Calculations on CuAl2 (space group I4/mmm) with HSE06 yield a density of states within about 0.2 eV of the Fermi level of 0.274 states/eV per atom, a mean Fermi velocity of 14.09 10⁵ m/s and an energy relative to the I4/mcm structure of 60.43 meV/atom.

With MVS, we obtain for Fe4Ga4N (space group I4/mmm) a density of states within about 0.2 eV of the Fermi level of 0.685 states/eV per atom, a spin polarisation near the Fermi level of -70.36 % and a largest spin moment on one atom of 2.502 μB.

With r2SCAN, we obtain for Mn8V3CrIr4 (space group Pm-3m) (remark: doubtful) a density of states within about 0.4 eV of the Fermi level of 0.470 states/eV per atom, a spin polarisation near the Fermi level of 33.12 % and a largest spin moment on one atom of 3.493 μB.

Calculations on Al2Te3 (space group I41md) (+2.4% [110] uniaxial strain) with CHGNet 0.3.0+D3(BJ) (machine-learned potential) yield an energy relative to the unstrained cell of 0.301 meV/atom and a uniaxial stress, positive in tension of 0.198 GPa.

Calculations on ecandrewsite (TiZnO3) (-1% [0001] uniaxial strain) with PET-OMat-S (machine-learned potential) yield a volume of 11 Å³ per atom.

With HSE12s, we obtain for Ag6CaGe2 (space group P4/mmm) ((001) biaxial strain, ε = -2%) (remark: doubtful) an energy relative to the unstrained cell of 4.517 meV/atom.

In the lab, AlAgSe2 (I-42d) shows a volume of 23.83 Å³/atom (diffraction). With r2SCAN, we obtain for AlAgSe2 (space group Amm2) a volume of 25 Å³ per atom.

With OFR2, we obtain for Pd7Hg (space group Fm-3m) (remark: doubtful) a density of states within about 0.2 eV of the Fermi level of 1.602 states/eV per atom.

With r2SCAN, we obtain for AlMnNb6 (space group Pm-3) a volume of 17 Å³ per atom.

With LAK, we obtain for SnBi2SrO6 (space group R3) (remark: doubtful) a hole mass (harmonic mean over directions) of 8.053 m_e.

Calculations on CO2 (space group Pa-3) (+3% uniaxial strain along [110], other dimensions held) with rev-vdW-DF2 yield a computed smallest direct gap of 6.578 eV.

With GFN1-xTB (tight binding), we obtain for CdPb3Se4 (space group Amm2) (2 GPa) a volume of 25 Å³ per atom.

With HSE06, we obtain for Al2CdO4 (space group P21/m) a computed smallest direct gap of 4.279 eV.

With r2SCAN+D3(BJ), we obtain for C7H4Br2Se (space group P21/m) (remark: doubtful) an electron effective mass of 1.35 electron masses.

Calculations on Mo4V3 (space group I4/mmm) with r2SCAN yield a lattice constant a of 3.077 Å, a lattice constant c of 21.51 Å, a density of 8.751 g/cm³ and a mean distance to the nearest neighbour of 2.658 Å.

Calculations on GaZn2AgS4 (space group Aem2) with r2SCAN yield a volume of 21 Å³ per atom.